Calculated properties

ordered Sn1.5Si5.5C (Cm, #8) by MACE-MPA-0 (machine-learned potential) -> V/N 20 A^3/atom
Ga2LuInO6 (gallium lutetium indium oxide) (R3, #146) by DFT (PBEsol) -> V/N 12 A^3/atom
intermetallic Ca2Ni5Zn5 (P-3m1, #164) by MACE-MPA-0 (machine-learned potential) -> V/N 15 A^3/atom
CsKPdBr4 (cesium potassium palladium bromide) (Pmmm, #47) by r2SCAN meta-GGA -> V/N 39 A^3/atom
corundum-type In2S3 by DFT (PBE) -> V/N 23 A^3/atom [measured: volume = 21.83 Å³/atom (diffraction)]
Se3S (Im-3m, #229) by DFT (PBEsol) -> V/N 20 A^3/atom
RbO (rubidium oxide) (Immm, #71) by DFT (PBE) -> V/N 23 A^3/atom
WP (P-6m2) by DFT (PBEsol) -> V/N 14 A^3/atom [measured: WP (Pnma): volume = 14.39 Å³/atom (diffraction)]
ordered WS0.5Se1.5 (Pmc21, #26) by r²SCAN+D3(BJ) -> V/N 20 A^3/atom
CaMgF4 (calcium magnesium fluoride) (P4/mmm, #123) by DFT (PBEsol) -> V/N 12 A^3/atom
intermetallic NbPt2Al3 (Pmc21, #26) by DFT (PBE) -> V/N 16 A^3/atom
TiSiO4 (I-4m2, #119) by PET-MAD-S 1.6 (machine-learned potential) -> V/N 10 A^3/atom
V2NbB2C (P-3m1, #164) by DFT (PBE) -> V/N 10 A^3/atom
BaSrF2I2 (Imma, #74) by PET-MAD-S 1.6 (machine-learned potential) (remark: doubtful: it relaxed to a cell whose proportions differ from the given one's by over 8%) -> V/N 28 A^3/atom
GeSiO4 (C2) by DFT (PBEsol) -> V/N 16 A^3/atom
TiZrO4 (P21/c) by DFT-LDA -> V/N 11 A^3/atom
orthorhombic PtSi by PET-OMat-S (machine-learned potential) -> V/N 15 A^3/atom [measured: volume = 14.79 Å³/atom (diffraction)]
TaNb2CN2 (Imm2, #44) by PET-MAD-S 1.6 (machine-learned potential) -> V/N 11 A^3/atom
Zn4TiSiO8 (F-43m, #216) by CHGNet 0.3.0 (machine-learned potential) -> V/N 11 A^3/atom
chalcopyrite CuBS2 by DFT (PBEsol) -> V/N 14 A^3/atom
HfSnW2O10 (hafnium tin tungsten oxide) (Cm, #8) by DFT (PBE) -> V/N 14 A^3/atom
ZrGeO4 (I41/a, #88) by DFT-LDA -> V/N 10 A^3/atom [measured: volume = 10.41 Å³/atom (diffraction)]
Sb4SeS2Te3 (Cm, #8) by SevenNet-l3i5 (machine-learned potential) -> V/N 32 A^3/atom
Ba2ZrTiO6 (barium zirconium titanium oxide) (P4mm, #99) by MACE-MPA-0 (machine-learned potential) -> V/N 14 A^3/atom
α-quartz GeO2 (P3121) by PET-OMat-S (machine-learned potential) -> V/N 14 A^3/atom [measured: volume = 13.53 Å³/atom (diffraction)]
HfGeO4 (Cmmm) by PET-OMat-S (machine-learned potential) -> V/N 11 A^3/atom [measured: HfGeO4 (I41/a): volume = 10.34 Å³/atom (diffraction)]
2H epsilon-GaSe by PBE+D3(BJ) -> V/N 24 A^3/atom [measured: volume = 24.14 Å³/atom (diffraction)]
Sr2NI (R-3m) by DFT (PBEsol) -> V/N 26 A^3/atom [measured: volume = 26.69 Å³/atom (150 K, diffraction)]
intermetallic Ni3CuAl4 (Cmmm, #65) by DFT (PBEsol) -> V/N 12 A^3/atom
BaZrAl4Si2Ge2 (P2/m, #10) by MACE-MPA-0 (machine-learned potential) -> V/N 21 A^3/atom
ordered Hg0.8Zn0.2S (R3m, #160) by DFT (PBE) -> V/N 25 A^3/atom
SnPbO2 (tin lead oxide) (P4/nmm, #129) by rev-vdW-DF2 -> V/N 19 A^3/atom